Computed values

Task: estimate the HISS result for the Rh4IrNb5 (101) surface [P4/mmm] (8.4 Å slab) (remark: doubtful: it includes the strain energy of another functional's geometry).
Answer: surface energy 2.78 J/m2

Task: estimate the HLE17 result for the PtSrBa (110) surface [F-43m] (10.5 Å slab).
Answer: work function 2.43 eV

Task: estimate the rVV10 result for Ta substituting for Mo (site 2 of 3) in Mo3S5Se [P3m1] (1 in 12).
Answer: substitution energy -0.67 eV

Task: estimate the r²SCAN+D3(BJ)-ATM result for Cd substituting for Hg in CuHgF5 [C2/m] (1 in 4).
Answer: net spin moment of the cell 0.000 μB and largest spin moment on one atom 1.161 μB

Task: estimate the HSE result for a neutral Ni-on-Pd antisite (next to 4 Co, 5 Ni and 3 Pd) in Co2Pd3Ni3 [Cm] (24-atom cell, from the pure elements) (remark: doubtful: it includes the strain energy of another functional's geometry).
Answer: defect formation energy -0.02 eV

Task: estimate the r²SCAN+rVV10 result for the neutral V_As defect (next to 6 Ir and 3 Zr) in IrZrAs [P31m] (27-atom supercell, referenced to the pure elements) (remark: doubtful: it includes the strain energy of another functional's geometry).
Answer: defect formation energy -0.07 eV

Q: What does vdW-DF2 give for the P_S defect (2-fold site) in PdGeS2Se [C2/m] (1-in-12 replacement) (remark: doubtful: it includes the strain energy of another functional's geometry)?
A: The substitution energy is 1.41 eV.

Task: estimate the r²SCAN result for the MoNb2Ti (110) surface [F-43m] (9.1 Å slab).
Answer: mean distance to the nearest neighbour 2.679 Å, distance between the film's outermost nuclei 6.874 Å and shortest distance between two atoms 2.639 Å

Q: What does OFR2 give for Mn2Pd3Ag4Au2 [C2/m]?
A: The calculated band gap is 0.00 eV.

Task: estimate the HSE result for the Mo2WTa2 (010) surface [Fmm2] (6.8 Å slab).
Answer: calculated band gap 0.00 eV

Task: estimate the r²SCAN+rVV10 result for the neutral Si_C defect (site 2 of 3) in Si5C3 [P3m1] (32-atom supercell, Si-rich conditions) (remark: doubtful: it includes the strain energy of another functional's geometry).
Answer: defect formation energy 2.24 eV

Q: What does MACE-MPA-0 (machine-learned potential) give for the S_P defect in IrZrP [Pnma] (1-in-8 replacement)?
A: The substitution energy is 1.11 eV.

Q: What does optPBE-vdW give for the Li_Mg defect (next to 1 Ca and 11 Mg) in Mg8Ca [I4/mmm] (1-in-24 replacement)?
A: The density of states within about 0.4 eV of the Fermi level is 0.497 states/eV per atom.

Task: estimate the r²SCAN result for a neutral Au vacancy (site 3 of 5) in PtAu15 [P-6m2] (32-atom cell).
Answer: mean outward shift of the defect site's first shell of neighbours -0.050 Å and largest shift of a host atom 0.123 Å

Q: What does r²SCAN+SOC give for the K_Cs defect in NbCs2ClI5 [I4mm] (with 12.5% potassium)?
A: The density of states within about 0.4 eV of the Fermi level is 0.733 states/eV per atom.

Task: estimate the r²SCAN result for the neutral V_O defect (next to 1 In and 3 Rh) in Rh4InLiO8 [F-43m] (28-atom supercell, referenced to the pure elements).
Answer: defect formation energy 2.80 eV

Task: estimate the r²SCAN result for the (100) face of IrSi (iridium monosilicide) [P2_1/c] (4.2 Å slab).
Answer: calculated band gap 0.00 eV

Q: What does N12 give for a (101) thin film of PdCo2Fe2 (~11 Å thick, indexed on the ordered crystal's axes)?
A: The net moment is 1.78 μB/atom.

Task: estimate the r²SCAN+SOC result for Pd3Ag2Sn [Cmmm].
Answer: density of states within about 0.2 eV of the Fermi level 0.251 states/eV per atom

Q: What does r²SCAN give for the Ga2IrCr (110) surface [Fm-3m] (4.3 Å slab) (remark: doubtful: it includes the strain energy of another functional's geometry)?
A: The surface energy is 1.29 J/m2.

Task: estimate the MACE-MPA-0 (machine-learned potential) result for the Mo11Ti (010) surface [Cmmm] (6.6 Å slab).
Answer: surface energy 2.88 J/m2

Task: estimate the B1WC result for Sb2Te2Se3 [C2/m] (remark: doubtful).
Answer: calculated band gap 0.70 eV

Q: What does r²SCAN give for the Zn2AgZr (110) surface [Fm-3m] (4.5 Å slab)?
A: The mean distance to the nearest neighbour is 2.776 Å, the distance between the film's outermost nuclei is 3.076 Å and the shortest distance between two atoms is 2.740 Å.

Q: What does r²SCAN give for Pt2CuIn4 [R-3m]?
A: The volume is 20.8 Å³/atom.

Q: What does PBEsol+SOC give for the neutral V_Sn defect in SnAl2CdO6 [R3] (simulation box of 40 atoms)?
A: The net spin moment of the cell is 3.998 μB, the largest spin moment on one atom is 0.481 μB and the largest orbital moment on one atom, in size is 0.005 μB.

Task: estimate the PET-OMAD-S+D3(BJ) (machine-learned potential) result for BiAs3S6 [P2_1/m] (remark: without LO-TO splitting).
Answer: top optical phonon 328 cm-1

Task: estimate the HSE result for CuTe2Se2 [C2/c] (remark: doubtful: it includes the strain energy of another functional's geometry).
Answer: energy of formation 0.02 eV/atom

Task: estimate the GGA-PBEsol result for CrTaB4 [P6/mmm].
Answer: lattice constant a 3.057 Å and lattice constant c 6.131 Å

Experiment gives BaSi2 (Pnma) an electron affinity of 3.2 eV (film).
Task: estimate the TASK result for the (001) face of BaSi2 (barium disilicide) [P4_332] (5.0 Å slab).
Answer: electron affinity 2.56 eV

Task: estimate the GGA-PBEsol result for the Fe_Co defect in Ga3Co2Sr [Cmcm] (1-in-8 replacement) (remark: doubtful: it relaxed to a cell whose proportions differ from the given one's by over 8%).
Answer: substitution energy 0.39 eV

Task: estimate the GGA-PBEsol result for the IrSbAs (100) surface [P2_1/c] (11.6 Å slab) (remark: doubtful: the gap is so narrow that the bands may be crossed or inverted).
Answer: calculated smallest direct gap 0.245 eV

Task: estimate the GGA-PBEsol result for Ni2NbMn5Ta4 [C2/m].
Answer: density of states within about 0.4 eV of the Fermi level 1.077 states/eV per atom, shear modulus (Hill average) 106.0 GPa, Young's modulus (Hill average) 279.2 GPa, highest zone-centre vibration of the computed cell 362.9 cm⁻¹, energy of mixing from Ta2Nb3Ni and Ta2Mn3Ni in the R-3m structure 26.81 meV/atom and Poisson's ratio (Hill average) 0.318